First-principles data

* CaGe2Y (Amm2, no. 38): PBEsol Poisson's ratio (Hill) 0.214, aggregate compressional wave velocity VP 5.159 km s⁻¹, polycrystalline transverse sound velocity 3.113 km s⁻¹, Debye characteristic temperature from elastic data 361.5 K
* Ge2S2Se4Te (C2, no. 5): r2SCAN+rVV10 mean atomic volume 24 Å^3/atom
* NaNbSe2 (P63/mmc, no. 194): PET-OMAD-S (machine-learned potential) mean atomic volume 20 Å^3/atom; vs expt.: volume 20.10 Å³/atom (diffraction)
* Cu2Sc3Zn (P4/mmm, no. 123): PET-OMat-S (machine-learned potential) ΔEf -0.3 eV per atom
* AlInSSe (Pm, no. 6): PET-MAD-S 1.6+D3(BJ) (machine-learned potential) (remark: without LO-TO splitting) highest phonon wavenumber at q = 0 (without LO–TO splitting) 434 cm⁻¹
* NbSi2Ti2 (P4/mbm, no. 127): r2SCAN electrical resistivity at 300 K 19 μΩ-cm
* Cu2Ni3Y (P6/mmm, no. 191): MACE-MPA-0 (machine-learned potential) mean atomic volume 14 Å^3/atom
* BaGa2Mg4Pb (P4/mmm, no. 123): PBEsol C33 69.46 GPa, C44 32.00 GPa, Poisson's ratio (Hill) 0.225, aggregate compressional wave velocity VP 4.019 km s⁻¹, polycrystalline transverse sound velocity 2.394 km s⁻¹, Debye characteristic temperature from elastic data 267.6 K